Calculated properties

Formula, Space group, System, Functional, Result, measured
MnAlAs2, I-42d, -, DFT (r2SCAN), largest site-resolved magnetic moment 3.91 μ_B; net magnetization 0.50 T; magnitude of the spin polarization at the Fermi level 100 %; energy of the lowest non-ferromagnetic order relative to the ferromagnetic state 67 meV per magnetic atom, -
NaSc2O3(OH), P21/m, -, DFT (r2SCAN), net magnetic moment μ 0.00 μB/atom, -
K3AlV2O8, P-3m1, -, DFT (r2SCAN), crystal density 3.17 g/cm^3; formation energy ΔE_cp relative to the most competing phases 7 meV atom⁻¹; cohesive energy E_c 5.37 eV per atom, -
AuC4Li3, I4/mmm, -, DFT (r2SCAN), volume 14.9 Å³/atom, -
Al2Gd6MgZn, Cmm2, -, DFT-PBE, net magnetic moment μ 4.77 μB/atom, -
lithium molybdenum selenide, C2/m, -, hybrid DFT (HSE06), computed minimum vertical gap between the valence and conduction bands 0.37 eV, -
perovskite YGaO3, Pnma, -, DFT-PBEsol, PBEsol temperature derivative of pressure at constant volume and 300 K 5.00 MPa/K, -
vanadium antimonate, P21/m, -, r2SCAN+rVV10, computed bandgap energy 2.29 eV, -
1T-manganese(IV) oxide, P-3m1, -, r2SCAN+rVV10, net magnetic moment μ 0.00 μB/atom, -
CuNaO6Pt2, Cmmm, -, DFT (r2SCAN), volume 11.2 Å³/atom, -
HfO6Ta2, P42/mnm, -, DFT (r2SCAN), volume 12.1 Å³/atom, -
H6MgSr2, P-3m1, nonmagnetic calculation, DFT (r2SCAN), computed bandgap energy 3.31 eV, -
FeKSe4Ti2, R-3m, -, DFT (r2SCAN), computed bandgap energy 0.00 eV, -
N2NdPr, R-3m, -, r2SCAN+rVV10, volume 17.3 Å³/atom, -
CuZn2GaSe4, I-4, -, hybrid DFT (HSE06), computed minimum vertical gap between the valence and conduction bands 1.68 eV, -
CaMnN2, R-3m, -, DFT-PBE, net magnetic moment μ 0.00 μB/atom, -
F3Na3O3W, R3, -, r2SCAN+rVV10, volume 12.9 Å³/atom, -
Li4O4Sn, Cmcm, -, DFT (r2SCAN), computed minimum vertical gap between the valence and conduction bands 3.40 eV, -
manganese diantimonide, I212121, -, r2SCAN+rVV10, largest site-resolved magnetic moment 4.33 μ_B; net magnetization 0.00 T; energy of the lowest non-ferromagnetic order relative to the ferromagnetic state -51 meV per magnetic atom, "MnSb2 (Pnnm): ordered moment = 2.7 μB (for Mn, 4 K, powder neutron diffraction)"
Cd2CrO6V, P21/c, -, r2SCAN+U, net magnetic moment μ 0.00 μB/atom, -
As2Ba2Hg, Cmce, -, r2SCAN+rVV10, net magnetic moment μ 0.00 μB/atom, -
ScNi2Ga, Fm-3m, -, DFT (r2SCAN), crystal density 7.18 g/cm^3; cohesive energy E_c 4.60 eV per atom; electronic density of states at the Fermi level N(E_F) 0.57 per eV per atom, -
cubic quadruple perovskite CaMn7O12, -, -, DFT-PBE, largest site-resolved magnetic moment 3.13 μ_B; net magnetization 0.00 T; magnitude of the spin polarization at the Fermi level 0.0 %; energy of the lowest non-ferromagnetic order relative to the ferromagnetic state -11 meV per magnetic atom, -
Cs2H2S3O11, C2, -, r2SCAN+rVV10, crystal density 3.04 g/cm^3; formation energy ΔE_cp relative to the most competing phases 32 meV atom⁻¹; cohesive energy E_c 4.19 eV per atom, -
monoclinic germanium monoarsenide, C2/m, -, r2SCAN+D4, crystal density 5.14 g/cm^3; formation energy ΔE_cp relative to the most competing phases -12 meV atom⁻¹, "density = 5.37 g/cm³ (SiAs type, directly measured density)"
chalcopyrite silver gallium ditelluride, -, -, DFT (r2SCAN), volume 30.7 Å³/atom, volume = 29.51 Å³/atom (diffraction)
CsCl-type rhodium aluminide, -, -, DFT (r2SCAN), crystal density 8.17 g/cm^3; formation energy ΔE_cp relative to the most competing phases -177 meV atom⁻¹; cohesive energy E_c 5.68 eV per atom; electronic density of states at the Fermi level N(E_F) 0.22 per eV per atom, density = 8.1 g/cm³ (X-ray)
In2STe, R3m, -, r2SCAN+rVV10, modulus of elasticity in shear 13 GPa; modulus of elasticity in tension 33 GPa, -
Li2Cr3SbO8, P4332, -, r2SCAN+U, crystal density 4.71 g/cm^3; formation energy ΔE_cp relative to the most competing phases 5 meV atom⁻¹, -
Hg2MoP2S2, P3m1, -, r2SCAN+rVV10, heat of formation -0.39 eV per atom, -
Al2Be18C11Si, P3m1, -, diffusion Monte Carlo on cohesion (with LDA's fixed nodes), E_coh (DMC) 5.13 eV per atom, -
BSTa, P-3m1, -, "r2SCAN+rVV10, from the Fermi surface", mean free-carrier plasma frequency ω_pl 2.98 eV, -